DFT results

[LDA] PbSi2 (space group P3m1, trigonal): DOS near EF (about ±0.2 eV) = 0.054 states/eV per atom, Voigt–Reuss–Hill shear modulus = 40.63 GPa, Hill-averaged Young's modulus = 101.0 GPa, C11 = 123.0 GPa, C12 = 39.98 GPa, C13 = 31.23 GPa
[PBE] PrH3O3 (space group P63/m, hexagonal): cell volume per atom = 10 Å^3/atom
[HSE06@PBE] ordered ZnS0.5Se0.5 (space group P-4m2, tetragonal): calculated band gap = 2.7 eV
[PBEsol] NaCl-type YSe, under 2 GPa pressure: cell volume per atom = 23 Å^3/atom; vs measured: YSe (Fm-3m) at ambient pressure: volume 23.76 Å³/atom (diffraction)
[PBE] Si-XII, +1% strain applied along the [0001] axis: calculated band gap = 0.0 eV; vs measured: unstrained Si (crystalline, Fd-3m): band gap 1.1 eV
[PBEsol] rutile RuO2: lattice parameter along the a axis = 4.461 Å, lattice parameter c = 3.088 Å, density = 7.191 g/cc, average nearest-neighbor distance ⟨dNN⟩ = 1.931 Å; vs measured: a = 4.519, c = 3.116 Å (tetragonal, TiO2 type), density 6970 kg/m³, or 6.97 g/cm³ (tetragonal, 298 K)
[PBEsol] La2FeCoO6 (space group P-1, triclinic), +3% strain applied along the [100] axis: largest single-site spin moment (m_max) = 3.548 μB, energy relative to the unstrained structure = 6.787 meV/atom, tension-positive uniaxial stress = 6.594 GPa
[PBE] NbO2 (space group Pbca, orthorhombic), (001) in-plane biaxial strain of -1%: cell volume per atom = 11 Å^3/atom; vs measured: unstrained NbO2 (I41/a): volume 11.72 Å³/atom (diffraction)
[HSE06] ordered Cd0.5Zn0.5S (space group P3m1, trigonal): calculated band gap = 2.4 eV
[RPBE] Hg3Zn3SSe5 (space group P3m1, trigonal): E_f = -0.6 eV per atom
[SevenNet-l3i5 (machine-learned potential)] HfO2 (space group P42/nmc, tetragonal): cell volume per atom = 11 Å^3/atom; vs measured: HfO2 (P21/c): volume 11.53 Å³/atom (diffraction)
[revTPSS] ordered LiTa0.5Nb0.5O3 (space group Fm-3m, cubic): conduction-band effective mass = 0.40 m₀
[PET-MAD-S 1.6 (machine-learned potential)] HfTa2NbC4 (space group Cm, monoclinic), (001) in-plane biaxial strain of -2.25%: cell volume per atom = 11 Å^3/atom
[PBE0@PBE] ordered CdSe0.5S0.5 (space group P-4m2, tetragonal), +2% strain applied along the [100] axis: calculated smallest direct gap = 2.324 eV
[PBEsol] ordered Sn0.25Si0.75 (space group R-3m, rhombohedral): Voigt–Reuss–Hill shear modulus = 44.12 GPa, Hill-averaged Young's modulus = 110.7 GPa, C11 = 142.0 GPa, C12 = 48.78 GPa, C13 = 37.88 GPa, C33 = 142.7 GPa
[HSE06@PBE] ordered Mg0.5Cd0.25Zn0.25O (space group Pm, monoclinic), (001) in-plane biaxial strain of -0.8%: calculated smallest direct gap = 2.775 eV